Computed values

crystal	symmetry	case	observed	method	remark	calculated band gap [eV]
Ca<sub>2</sub>HfSe<sub>4</sub>	I4/mmm	-	-	hybrid DFT (HSE06)	-	0.53
La<sub>2</sub>Pt<sub>8</sub>NiPd	P6/mmm	(10-10)-plane biaxial strain: -1%	-	HSEsol	-	0.00
Pb<sub>3</sub>O<sub>4</sub>	P4<sub>2</sub>/mbc	(100)-plane biaxial strain: -2%	unstrained Pb3O4 (red lead, P42/mbc): band gap 2.14 eV	DFT (r2SCAN)	-	1.56
ordered Cd<sub>0.75</sub>Zn<sub>0.25</sub>O	Cmmm	-	Cd0.75Zn0.25O (alloy, Fm-3m): optical gap 2.8 eV	DFT (r2SCAN)	doubtful: the gap is so narrow that the bands may be crossed or inverted	0.05
chalcopyrite CuInTe<sub>2</sub>	-	-2.25% [001] uniaxial strain	unstrained CuInTe2 (chalcopyrite, I-42d): band gap 0.95 eV (298 K)	DFT (r2SCAN)	-	0.42
AgGaTe2	I-42d	+1.5% biaxial strain in the (001) plane	unstrained AgGaTe2 (I-42d): band gap 1.15 eV	r2SCAN0	-	1.98
C7H7ClO4	P-1	-	-	HSE06+D3	-	3.81
ordered In<sub>0.5</sub>Al<sub>0.5</sub>Sb<sub>0.5</sub>As<sub>0.5</sub>	P3m1	-	-	HLE17	-	0.22